Within PBEsol, NbTaTi3 in #12 is found to have a lowest optical phonon at the zone centre (negative if imaginary) of 69.51 cm⁻¹. Au3Rb2CsSb2 in #12 was studied in PBEsol, where its lattice constant a equals 11.14 Å, its lattice constant b equals 6.455 Å, its lattice constant c equals 8.188 Å, its density equals 7.194 g/cm³, its mean distance to the nearest neighbour equals 3.061 Å and its mean distance from Sb to its 3 nearest neighbours equals 2.659 Å. Within HSE06, a neutral Y vacancy in YInSe2 in R3m (28-atom cell) is found to have a calculated widest gap near the Fermi level of 0.806 eV and a calculated gap between filled and empty levels of 0.000 eV. Within PBEsol+DMFT, CrZn7Ir in Imm2 is found to have a calculated band gap of 0.00 eV. Within HSE06, InLiK2As2 in #64 is found to have a lattice constant a of 12.89 Å, a lattice constant b of 15.67 Å, a lattice constant c of 6.392 Å, a density of 3.599 g/cm³, a mean distance to the nearest neighbour of 2.947 Å and a shortest distance between two atoms of 2.703 Å. Experiment gives it a = 12.853, b = 15.514, c = 6.392 Å (diffraction, on the paper's own axes). Within r2SCAN, neutral antisite aluminum on the vanadium sublattice (Al_V) in AlCuV2 in #123 (periodic cell with 32 atoms) is found to have a density of states within about 0.4 eV of the Fermi level of 0.707 states/eV per atom. Ir2Sc3Mg(110) surface in #123 (film 4.4 angstroms in thickness) was studied in HSEsol+SOC, where its calculated band gap equals 0.00 eV. A (110) thin film of Mn2VNb (~10 Å thick) was studied in r2SCAN, where its density of states within about 0.2 eV of the Fermi level equals 0.743 states/eV per atom. Within LDA, the (001) surface of AgCu3In in P-1 (18.2 Å film) (remark: doubtful: it includes the strain energy of another functional's geometry) is found to have a surface energy of 1.23 J/m2. Within r2SCAN+SOC, a neutral Pd vacancy (site 2 of 3) in Pd5CuGa6 in C2/m (36-atom cell, from the pure elements) (remark: doubtful: it includes the strain energy of another functional's geometry) is found to have a defect formation energy of 0.88 eV. Co2Sc7Se2(010) surface in #44 (film 6.9 angstroms in thickness) was studied in optPBE-vdW (remark: doubtful: it includes the strain energy of another functional's geometry), where its surface energy equals 1.86 J/m2. Within r2SCAN+SOC, tin on the titanium site (SnTi) in TiS in #187 (1/18 substitution) is found to have a density of states within about 0.4 eV of the Fermi level of 0.333 states/eV per atom.